{"formula": "ThBeSn", "sg": "I4_1md", "xc": "r2SCAN", "formation energy [eV per atom]": -0.47}
{"formula": "LiGaO2", "sg": "I-42d", "case": "temperature: 300, carriers: electrons, doping: 19", "xc": "r2SCAN", "electronic permittivity, as AMSET was given it": 3.1, "static permittivity, as AMSET was given it": 6.6, "polar phonon's effective energy [meV]": 79, "longitudinal modulus, as AMSET was given it [GPa]": 162}
{"formula": "PrN2", "sg": "I4/mmm", "xc": "a learned potential, quasi-harmonic to first order, on a structure that the potential relaxed and DFT didn't", "mean linear thermal expansion at 300 K by a learned potential [10⁻⁶/K]": 14.7, "mean linear thermal expansion from 300 to 1000 K by a learned potential [10⁻⁶/K]": 15.8, "mean Grüneisen parameter at 300 K by a learned potential": 2.32, "thermal pressure coefficient at 300 K by a learned potential [MPa/K]": 5.92, "thermal expansion along a at 300 K by a learned potential [10⁻⁶/K]": 18.0, "thermal expansion along b at 300 K by a learned potential [10⁻⁶/K]": 18.0}
{"formula": "NaHgSb", "sg": "F-43m", "xc": "PET-OMAD", "rise of pressure for each kelvin at fixed volume and 300 K by a learned potential [MPa/K]": 2.80}
{"formula": "InGaS2", "sg": "I4/mcm", "xc": "r²SCAN+rVV10", "volume [Å³ per atom]": 22.8}
{"formula": "rock-salt YSb", "xc": "r2SCAN", "volume [Å³ per atom]": 29.9, "lab value": "volume = 29.28 Å³/atom (diffraction)"}
{"formula": "SrB2S4", "sg": "Cc", "xc": "r2SCAN", "density [g/cm³]": 2.55, "energy above competing phases [meV/atom]": 14, "cohesive energy [eV/atom]": 4.80}
{"formula": "TlBi2", "sg": "Cmmm", "xc": "r2SCAN", "formation energy [eV per atom]": 0.02}
{"formula": "monazite TbPO4", "xc": "r2SCAN", "mean linear thermal expansion at 300 K in the full quasi-harmonic approximation by r2SCAN [10⁻⁶/K]": 7.9, "share of the positive part of the expansion at 300 K that modes with a negative Grüneisen parameter cancel, by r2SCAN [%]": 2}
{"formula": "LaGaF6", "sg": "R-3", "case": "no spin", "xc": "r²SCAN+U", "volume [Å³ per atom]": 11.7}
{"formula": "SbSeBr", "sg": "P3m1", "xc": "r²SCAN+rVV10", "electron mass in the lightest direction [mₑ]": 0.29, "electron mass in the heaviest direction [mₑ]": 0.90, "density-of-states mass of the electrons [mₑ]": 0.40, "electrons' distance to the next band at their edge [eV]": 1.02, "electrons' least distance to the next band, among the states near their edge [eV]": 0.95, "hole mass in the lightest direction [mₑ]": 0.61}
{"formula": "NbNS", "sg": "Pmmn", "case": "start: r²SCAN", "xc": "GW (G0W0 from r²SCAN)", "computed band gap [eV]": 1.02}
{"formula": "Cs2ZrH4F2", "sg": "I4/mmm", "xc": "r²SCAN+rVV10", "density [g/cm³]": 3.37, "energy above competing phases [meV/atom]": 182, "cohesive energy [eV/atom]": 3.41}
{"formula": "Ag3AsS3", "sg": "R3c", "xc": "r²SCAN+rVV10", "formation energy [eV per atom]": -0.15, "lab value": "formation enthalpy = -111.3 kJ/mol (powder, 298 K, high-temperature reaction calorimetry)"}
{"formula": "Er2NiGa3", "sg": "Cm", "xc": "r2SCAN", "remark": "4f moments left out", "net magnetic moment [μB per atom]": 0.00}
{"formula": "Hg6CdSb", "sg": "I4/mmm", "xc": "r2SCAN", "volume [Å³ per atom]": 27.1}
{"formula": "K2PtTe", "sg": "Cmcm", "xc": "r²SCAN+rVV10", "computed Kane energy of the transition across the least direct gap [eV]": 0.55, "computed height of the onset of absorption above the band gap [eV]": 0.06}
{"formula": "CsCu2S2", "sg": "Imm2", "xc": "r²SCAN+rVV10", "width of the clear window above the lowest plasmon [eV]": 0.16, "width of the hyperbolic range of photon energy [eV]": 0.71, "chroma C*": 6, "lightness L*": 48, "redness a*": -4, "yellowness b*": 4}
{"formula": "Rb2MoSe4", "sg": "Pnma", "xc": "r²SCAN+rVV10", "volume [Å³ per atom]": 32.6}
{"formula": "YBiBr6", "sg": "P312", "xc": "r2SCAN", "computed band gap [eV]": 3.96}
{"formula": "B2 KI", "xc": "vdW-DF3-opt2", "net magnetic moment [μB per atom]": 0.00}
{"formula": "Ba2YAsO6", "sg": "Fm-3m", "xc": "r2SCAN", "remark": "without LO-TO splitting", "highest zone-center phonon frequency [cm⁻¹]": 740}
{"formula": "CrO(OH)", "sg": "Pmn2_1", "xc": "r²SCAN+rVV10", "density [g/cm³]": 4.57, "cohesive energy [eV/atom]": 4.93, "lab value": "CrO(OH) (bracewellite, Pnma): density = 4.47 g/cm³ (single crystal)"}
{"formula": "GaTeI", "sg": "Pnma", "xc": "r²SCAN+D4", "mean electron effective mass [electron masses]": 0.41}
{"formula": "InSn4", "sg": "Cmmm", "xc": "r2SCAN", "formation energy [eV per atom]": 0.10}
{"formula": "K2TiO3", "sg": "Cmc2_1", "xc": "r²SCAN+rVV10", "formation energy [eV per atom]": -2.65, "lab value": "K2TiO3 (Cmcm): formation enthalpy = -1610 kJ/mol"}
{"formula": "BaSn2S2", "sg": "P-3m1", "xc": "r²SCAN+rVV10", "net magnetic moment [μB per atom]": 0.00}
{"formula": "LaThN2I", "sg": "I4mm", "xc": "HSE06", "computed band gap [eV]": 2.54}
{"formula": "InTe", "sg": "R3m", "xc": "HSE06", "volume [Å³ per atom]": 39.3, "lab value": "InTe (Fm-3m): volume = 29.22 Å³/atom (diffraction)"}
{"formula": "CsAlH4", "sg": "I4_1/amd", "xc": "the Bethe-Salpeter equation (on r²SCAN's bands)", "binding energy of the lowest singlet exciton by the Bethe-Salpeter equation [eV]": 1.051, "height of the first bright exciton above the lowest singlet [meV]": 225, "separation of the lowest singlet from the first that isn't dark [meV]": 225, "total oscillator strength of the first bright exciton [per nm³]": 1.70, "best-polarised oscillator strength of the first bright exciton [per nm³]": 2.6, "height of the lowest singlet exciton above the lowest triplet [meV]": 370.9}
{"formula": "KNi3Bi4As", "sg": "P6/mmm", "xc": "r2SCAN", "largest atomic moment [μB]": 0.11, "magnetisation [T]": 0.02, "size of the spin polarisation at Fermi level [%]": 9, "lead of parallel spins over the best other order [meV per magnetic atom]": 2.4}
{"formula": "CsInSiF6", "sg": "F-43m", "xc": "r²SCAN+rVV10", "formation energy [eV per atom]": -3.10}